Simulation summary

| formula | symmetry | case | functional | remark | result | measured |
|---|---|---|---|---|---|---|
| Nb4V2C3N3 | P3m1 | +2% biaxial strain in the (11-20) plane | PET-OMat-S (machine-learned potential) | - | volume per atom 10.8 Å³ per atom | - |
| Ag1 Se2 Tl1 | P3m1, trigonal | - | PET-OMat-S (machine-learned potential) | - | volume per atom 30.4 Å³ per atom | Ag1 Se2 Tl1 (P-31m): volume 28.01 Å³/atom (diffraction) |
| CdMnO2 | R-3m | -2.4% biaxial strain in the (0001) plane | GGA-PBEsol | - | mean Fermi speed 2.353 10⁵ m/s; largest atomic spin magnetic moment 4.314 μB | - |
| Ge1 S2 Sn1 | Pmn2₁, orthorhombic | at 8 gigapascals | PBEsol0 | - | theoretical Eg 1.45 eV | - |
| Nb1 O8 Ti3 | Immm, orthorhombic | under biaxial strain of -1% in the (001) plane | GGA-PBEsol | doubtful: the average over energy may be far from the value at the Fermi level itself, and can even change the other way | density of states N(E) averaged over approximately EF ± 0.4 eV 0.346 states/eV per atom | - |
| Al2 Co1 Rh1 | P4/mmm, tetragonal | - | GGA-PBEsol | - | density of states N(E) averaged over approximately EF ± 0.2 eV 0.368 states/eV per atom; mean Fermi speed 3.447 10⁵ m/s; near-EF spin polarization 18.73 %; largest atomic spin magnetic moment 0.206 μB | - |
| zinc sulphide | P3m1, trigonal | - | GLLB-SC | - | mh* (harmonic average over directions) 0.428 m₀ | ZnS (phase not stated): hole mass 0.58 m_e |
| ZnPdAl2 | Fm-3m | - | GGA-PBE | - | volume per atom 15.0 Å³ per atom | - |
| Al4 Co15 | P4/mmm, tetragonal | - | WC | - | density of states N(E) averaged over approximately EF ± 0.4 eV 1.478 states/eV per atom; near-EF spin polarization -63.50 %; largest atomic spin magnetic moment 1.792 μB | - |
| Ag6 Au1 Cu1 In4 | Cm, monoclinic | - | GGA-PBEsol | - | volume per atom 17.9 Å³ per atom | - |
| Se1 Te1 Zn2 | R3m, rhombohedral | - | PET-OMat-S+D3(BJ) (machine-learned potential) | - | single-crystal elastic constant C44 18.93 GPa; Hill-averaged Poisson ratio 0.315; aggregate compressional wave velocity VP 3.895 km/s; transverse acoustic velocity vT in polycrystalline form 2.025 km/s; Debye temperature from elastic constants 229.5 K | - |
| Ag1 Cu2 La2 | P4/mbm, tetragonal | - | r2SCAN meta-GGA | - | theoretical Eg 0.00 eV | - |
| Ge1 Ru2 Si1 | P2₁, monoclinic | uniaxial [010] strain of -2.25% | GGA-PBE | - | maximum distance from Ge to its first-shell neighbors 3.060 Å; strain averaged over the two transverse directions 0.842 % | - |
| corundum-type gallium(III) oxide | - | - | MS2 | doubtful: it includes the strain energy of another functional's geometry | total-energy difference E − E_C2/m -46.04 meV per atom | - |
| Cd1 O2 Zn1 | R3m, rhombohedral | using the MgZnO₂ cell parameters | r2SCAN meta-GGA | - | theoretical Eg 0.35 eV | - |
| ZrTiO4 | Cmmm | -2.4% biaxial strain in the (100) plane | GGA-PBEsol | - | volume per atom 11.1 Å³ per atom | - |